First-principles data

α-Mn3O4; rVV10; elastic modulus C33 142 GPa; elastic modulus C44 41.6 GPa; elastic modulus C66 25.9 GPa
CuSe3Br [Pmna]; HSEsol; elastic modulus C33 59.9 GPa; elastic modulus C44 15.1 GPa; elastic modulus C66 8.9 GPa
hcp Sc [P63/mmc]; B3LYP; elastic modulus C33 129 GPa; elastic modulus C44 36.8 GPa; elastic modulus C66 31.3 GPa [experiment: C33 107 GPa (single crystal), C44 27.7 GPa (295 K, measured values compiled by Hearmon), C66 26.8 GPa (hcp, single crystal, 298 K)]
CaSnO3 [Pnma]; AM05; elastic modulus C33 245 GPa; elastic modulus C44 71.9 GPa; elastic modulus C66 90.5 GPa
spinel ZnCr2S4 [Fd-3m]; vdW-DF3-opt2; elastic modulus C33 136 GPa; elastic modulus C44 45.0 GPa; elastic modulus C66 45.0 GPa
CuCrO2 [R-3m]; BEEF-vdW; elastic modulus C33 409 GPa; elastic modulus C44 30.9 GPa; elastic modulus C66 66.5 GPa [experiment: C33 470 GPa (experimental value quoted from Aktas et al.)]
Tl [P6_3/mmc]; B3LYP; elastic modulus C33 44.6 GPa; elastic modulus C44 5.5 GPa; elastic modulus C66 3.7 GPa [experiment: C33 52.8 GPa (single crystal, 300 K, ultrasonic pulse-echo), C44 7.3 GPa (hexagonal, single crystal, 298 K, adiabatic), C66 2.7 GPa (hexagonal, single crystal, 298 K)]
zircon-type DyVO4; LDA; elastic modulus C33 353 GPa; elastic modulus C44 47.9 GPa; elastic modulus C66 16.9 GPa [experiment: C66 15 GPa]